DFT results

DFT (r2SCAN) run on orthorhombic Mn2TiB4 (space group Immm) finished: calculated E_gap = 0.00 eV
GW (G0W0@r²SCAN) run on NaAs (space group P212121), start: r²SCAN finished: calculated E_gap = 1.40 eV
hybrid DFT (HSE06) run on trigonal ZrFeI (space group P-3m1) finished: calculated E_gap = 0.00 eV
DFT (r2SCAN) run on tetragonal In3Ir (space group P4_2/mnm) finished: calculated E_gap = 0.00 eV; vs experimental value: band gap = 0 eV (metallic, no gap)
DFT (PBE) run on monoclinic Be2Gd2O5 (space group Cc) finished: calculated E_gap = 3.04 eV
r²SCAN+rVV10 run on hexagonal Pb2BaCl6 (space group P-62m) finished: calculated E_gap = 3.68 eV
hybrid DFT (HSE06) run on cubic sodium yttrium chloride (space group Fm-3m) finished: calculated E_gap = 5.20 eV
hybrid DFT (HSE06) run on orthorhombic RhCaF7 (space group Imma) finished: calculated E_gap = 2.17 eV